Calculated properties

Task: estimate the DFT (r2SCAN) result for Cu_{Au} (9-fold site) in RbAu4In6 (space group #187) (with 25% copper).
Answer: a-axis length 8.125 Å, lattice parameter c 4.415 Å, average distance from the dopant site to its 9 nearest neighbors 2.840 Å and volume change per atom -3.005 %

Task: estimate the PBE+D3(BJ) result for Bi substituting for Se (next to 3 Nb) in WNbS2Se2 (space group P3m1) (25% Bi).
Answer: a-axis length 3.265 Å, lattice parameter c 12.85 Å, average distance from the dopant site to its 3 nearest neighbors 3.081 Å and volume change per atom 2.602 %

Q: What does DFT (PBEsol) give for ordered In0.5Al0.5Sb (space group #115)?
A: The a-axis length is 4.484 Å and the lattice parameter c is 6.332 Å.

Task: estimate the DFT (PBE) result for GeSi3O8 (space group P3).
Answer: a-axis length 5.125 Å, lattice parameter c 8.788 Å, theoretical density 2.367 g/cm³, average nearest-neighbour interatomic distance 1.632 Å and mean Si–neighbor distance (4 nearest neighbors) 1.625 Å

Q: What does DFT (PBE) give for Ga substituting for Zn in MgZnF4 (space group Cmmm) (1 in 4)?
A: The a-axis length is 6.748 Å, the b is 6.774 Å, the lattice parameter c is 3.158 Å, the average distance from the dopant site to its 6 nearest neighbors is 2.132 Å and the volume change per atom is 2.187 %.

Task: estimate the DFT (PBE) result for hcp Ni.
Answer: a-axis length 2.486 Å, lattice parameter c 4.083 Å, theoretical density 8.920 g/cm³, average nearest-neighbour interatomic distance 2.486 Å and minimum interatomic distance 2.486 Å
Experiment gives it a = 2.5, c = 4.09 Å (hexagonal, condensed from nickel vapour). Experiment gives Ni (Fm-3m) a density of 8.902 g/cm³ (99.95% pure).

Task: estimate the DFT (PBE) result for Y substituting for Sr in Sr2CuO3 (space group Immm) (25% Y).
Answer: a-axis length 3.482 Å, b 3.908 Å, lattice parameter c 13.02 Å, average distance from the dopant site to its 7 nearest neighbors 2.504 Å and volume change per atom -1.305 %

Task: estimate the DFT (PBEsol) result for Sb_{Ge} in ordered Sn0.5Ge0.5S2 (space group #82) (substitution level 1/5).
Answer: a-axis length 5.722 Å, lattice parameter c 9.568 Å, average distance from the dopant site to its 4 nearest neighbors 2.502 Å and volume change per atom 2.678 %

Q: What does DFT (PBE) give for GeSi2N4 (space group #122)?
A: The a-axis length is 6.606 Å and the lattice parameter c is 6.699 Å.

Task: estimate the DFT (PBEsol) result for YPtGa3 (space group #119).
Answer: a-axis length 4.055 Å and lattice parameter c 10.81 Å

Task: estimate the DFT (PBEsol) result for MoRu7 (space group #35).
Answer: a-axis length 5.416 Å, b 8.546 Å and lattice parameter c 4.684 Å

Task: estimate the DFT (PBEsol) result for ZnSe.
Answer: a-axis length 5.630 Å
As measured, it has a = 5.66 Å (cF8).

Q: What does DFT (PBEsol) give for ordered CdS0.25Se0.75 (space group #160)?
A: The a-axis length is 4.260 Å and the lattice parameter c is 41.77 Å.

Q: What does DFT (PBE) give for Au_{Cd} (site 2 of 2) in ordered Cd0.5Mg0.25Zn0.25Te (space group #82) (substitution level 1/8)?
A: The a-axis length is 6.477 Å, the lattice parameter c is 12.88 Å, the average distance from the dopant site to its 4 nearest neighbors is 2.786 Å and the volume change per atom is -0.978 %.

Task: estimate the DFT (PBEsol) result for C_{N} (site 4 of 8) in GeHf5N8 (space group #6) (with 6.25% carbon).
Answer: a-axis length 8.034 Å, b 3.490 Å, lattice parameter c 8.451 Å, average distance from the dopant site to its 3 nearest neighbors 2.108 Å and volume change per atom 1.111 %

Task: estimate the DFT (LDA) result for hexagonal diamond Si (space group #194).
Answer: a-axis length 3.805 Å, lattice parameter c 6.294 Å, theoretical density 2.363 g/cm³, average nearest-neighbour interatomic distance 2.336 Å and minimum interatomic distance excluding H atoms 2.336 Å
In experiments on Si (P63/mmc), a = 3.8, c = 6.28 Å (δ-Si, α-La type, decompressed from β-Si). In experiments on Si (diamond type, Fd-3m), the density is 2.33 g/cm³.

Task: estimate the rev-vdW-DF2 result for Cl_{S} (site 2 of 3) in ordered W0.5Mo0.5S1.5Te0.5 (space group #156) (substitution level 1/12).
Answer: a-axis length 3.273 Å, average distance from the dopant site to its 3 nearest neighbors 2.539 Å and volume change per atom 0.769 %

Task: estimate the DFT (PBEsol) result for Al_{Zn} in ordered Hg0.5Zn0.5S (space group #156) (substitution level 1/9).
Answer: a-axis length 3.954 Å, lattice parameter c 6.633 Å, average distance from the dopant site to its 4 nearest neighbors 2.312 Å and volume change per atom 1.190 %

Task: estimate the DFT (PBE) result for LiPt6Pd (space group #123).
Answer: a-axis length 3.910 Å and lattice parameter c 7.857 Å

Task: estimate the DFT (PBEsol) result for half-Heusler MgCuSn.
Answer: a-axis length 6.155 Å
Experimentally, it has a = 6.22 Å.

Task: estimate the DFT (PBEsol) result for As_{Ge} in orthorhombic PtGe (substitution level 1/16).
Answer: a-axis length 5.753 Å, b 3.714 Å, lattice parameter c 6.082 Å, average distance from the dopant site to its 6 nearest neighbors 2.607 Å and volume change per atom 0.368 %

Task: estimate the DFT (PBE) result for Ge_{Al} (site 1 of 2) in ordered In0.2Al0.8Sb (space group #44) (with 12.5% germanium).
Answer: a-axis length 4.484 Å, b 22.38 Å, lattice parameter c 6.322 Å, average distance from the dopant site to its 4 nearest neighbors 2.765 Å and volume change per atom 1.126 %

Task: estimate the DFT (PBEsol) result for FeB-type YNi (space group #62).
Answer: a-axis length 7.044 Å, b 4.068 Å, lattice parameter c 5.393 Å, theoretical density 6.343 g/cm³, average nearest-neighbour interatomic distance 2.655 Å and minimum interatomic distance 2.478 Å
Experimentally, YNi (Pnma) has a = 7.12 Å (single crystal, single-crystal rotation and Weissenberg X-ray photographs, on the paper's own axes).

Task: estimate the DFT (PBEsol) result for ordered Cd0.5Zn0.5Te (space group #122).
Answer: a-axis length 6.276 Å, lattice parameter c 12.45 Å, theoretical density 5.866 g/cm³, average nearest-neighbour interatomic distance 2.670 Å and minimum interatomic distance 2.628 Å